Computed values

Compound & Space group & System & Method & Result & measured \\
\hline
Al₃B₂As₅ & Cm, #8 & neutral As vacancy (next to 1 B), 30-atom simulation cell & DFT-HSE06 & computed largest gap near EF 0.268 eV; computed E_LUMO − E_HOMO 0.268 eV; total magnetization of the cell 1 μ_B; largest on-site spin moment 0.123 μ_B & - \\
CsAuI₄O₁₂ & C2, #5 & neutral O vacancy (site 4 of 6), 36-atom simulation cell & TM & computed largest gap near EF 1.240 eV; computed E_LUMO − E_HOMO 1.240 eV & undoped CsAuI4O12 (C2): band gap = 2.6 eV \\
ScBi3Sb2Te9 & P3m1 & - & M08-HX & computed largest gap near EF 2.979 eV; computed E_LUMO − E_HOMO 2.979 eV & - \\
Ga3AlPAs3 & Pmm2 & - & DFT-HSE06 & computed largest gap near EF 1.861 eV; computed E_LUMO − E_HOMO 1.861 eV & - \\